Within DFT (PBEsol), Ta2Au [Fmmm] is found to have a N(E) within ~0.4 eV of EF of 0.649 states/eV per atom.
the Ca-Mg-Au-Al compound CaMgAu2Al [F222] was studied in hybrid DFT (HSE06), where its N(E) within ~0.4 eV of EF equals 0.396 states/eV per atom.
LiGaC (lithium gallium carbide) [F-43m] was studied in mTASK, where its electron effective mass m* equals 0.27 m_0.
CaAlF6 (calcium aluminum fluoride) [Fm-3m] was studied in SevenNet-l3i5 (machine-learned potential), where its softest optical mode frequency at q = 0 (negative if unstable) equals -39.04 cm^-1.
the Sc-Au-Ag compound ScAuAg [I4mm] was studied in PET-OMat-S (machine-learned potential), where its stiffness matrix element C44 equals 52.26 GPa and its Poisson's ratio (Voigt–Reuss–Hill average) equals 0.315.
Within DFT (PBEsol), iron monoboride [Cmcm] (ε_biax = +2.4% in the (001) plane, all other strains zero) is found to have a magnetic moment of 0.67 μB/atom. As measured, FeB (Pnma) has a net moment of 0.55 μB/atom (from magnetic isotherms, on a polycrystal).
Within HISS, indium monoantimonide [I4/m] is found to have a N(E) within ~0.2 eV of EF of 0.420 states/eV per atom.
Li3Au3H4F2 [Cm] was studied in DFT (r2SCAN), where its mean atomic volume equals 11.5 Å^3/atom.
Ir4PdPt3 [I4/mmm] was studied in PBEsol+SOC, where its N(E) within ~0.2 eV of EF equals 1.332 states/eV per atom.
ordered AlAs0.8Sb0.2 [I-4] was studied in PET-MAD-S 1.6 (machine-learned potential), where its G_VRH equals 37.24 GPa, its Hill Young's modulus EH equals 93.29 GPa, its stiffness matrix element C11 equals 104.7 GPa, its stiffness matrix element C12 equals 37.66 GPa, its stiffness matrix element C13 equals 46.10 GPa and its stiffness matrix element C33 equals 96.19 GPa.
Within PET-OMat-S (machine-learned potential), AgCuMgSiSe4 [I-4] is found to have a formation energy of -0.51 eV atom⁻¹.
Within PET-OMat-S (machine-learned potential), Sc2InN3 [Immm] (at 10 GPa) (remark: without LO-TO splitting) is found to have a highest optical phonon frequency at Γ of 566 cm^-1.
Within r2SCAN+SOC, C15 CaAl2 [Fd-3m] is found to have a N(E) within ~0.2 eV of EF of 0.434 states/eV per atom.
the Ta-Fe compound Ta5Fe [P4/mmm] (biaxially strained by +2.4% in the (100) plane) was studied in PET-OMat-S (machine-learned potential), where its mean atomic volume equals 17.3 Å^3/atom.
Within hybrid DFT (HSE06), SrNiSi2 (strontium nickel silicide) [R-3m] is found to have a stiffness matrix element C13 of 36.52 GPa, a stiffness matrix element C33 of 120.6 GPa, a stiffness matrix element C44 of 50.41 GPa, a Poisson's ratio (Voigt–Reuss–Hill average) of 0.253, a longitudinal sound speed in the polycrystalline material of 5.861 km/s and a polycrystalline shear wave velocity of 3.372 km/s.
Within hybrid DFT (HSE06), TlHfS2Cl [P2_1/m] is found to have a calculated band gap of 2.25 eV.
Within DFT (PBEsol), SrCdBiF (strontium cadmium bismuth fluoride) [P4/nmm] (+2% [110] uniaxial strain) is found to have a softest optical mode frequency at q = 0 (negative if unstable) of 34.52 cm^-1.
Within rSCAN, zinc blende aluminium arsenide (biaxially strained by +0.75% in the (110) plane) is found to have a calculated minimum vertical band gap of 2.426 eV. Measurements on unstrained AlAs (F-43m) find a smallest direct gap of 3.1 eV (0 K, at zone centre).
Within DFT (PBEsol), Rb4SnP2 (rubidium tin phosphide) [R-3m] is found to have a formation energy of -0.12 eV atom⁻¹.
Zr3Rh2PdAl3 [P-62m] was studied in DFT (LDA), where its N(E) within ~0.2 eV of EF equals 0.514 states/eV per atom.
ordered Cd0.2Zn0.8Se0.8Te0.2 [Imm2] (pressure: 0.5 GPa) was studied in DFT (r2SCAN), where its softest optical mode frequency at q = 0 (negative if unstable) equals 35.49 cm^-1.
Ga2Al3PBi4 [R3m] was studied in DFT (PBEsol), where its mean atomic volume equals 29.3 Å^3/atom.
Within DFT (r2SCAN), FrNbN2 (francium niobium nitride) [Fd-3m] (remark: without LO-TO splitting) is found to have a highest optical phonon frequency at Γ of 1062 cm^-1.
Within optB88-vdW, CdGa2Se2Te2 [C2] is found to have a mean atomic volume of 29.7 Å^3/atom.
NbTiGe (niobium titanium germanide) [I4/mmm] was studied in DFT (PBEsol) (remark: without LO-TO splitting), where its highest optical phonon frequency at Γ equals 378 cm^-1.
InGaBSb3 [Cm] was studied in DFT (PBEsol), where its bulk modulus B equals 59 GPa.
Ge7S2SeTe4 [R3m] was studied in DFT (PBEsol) (remark: without LO-TO splitting), where its highest optical phonon frequency at Γ equals 231 cm^-1.
Ba2FeAgO6 (barium iron silver oxide) [Fm-3m] was studied in PBEsol+SOC (remark: not the ground state), where its magnetic moment equals 0.33 μB/atom.
Hf5Sc3In [Fmm2] was studied in DFT (PBEsol), where its bulk modulus B equals 89 GPa.
Within LC-ωPBE, SrMgSSe [R3m] is found to have a calculated band gap of 8.11 eV.
CaRhSn3 [I4mm] was studied in DFT (PBEsol), where its stiffness matrix element C33 equals 105.5 GPa, its stiffness matrix element C44 equals 9.47 GPa, its Drude plasma energy ħω_p averaged over directions equals 3.987 eV, its ab-plane unscreened plasma frequency equals 3.671 eV, its ħω_p,c equals 4.554 eV and its direction-averaged ρλ equals 20.61 10⁻¹⁶ Ω m².
Within DFT (r2SCAN), D019 MoIr3 is found to have a N(E) within ~0.4 eV of EF of 0.615 states/eV per atom.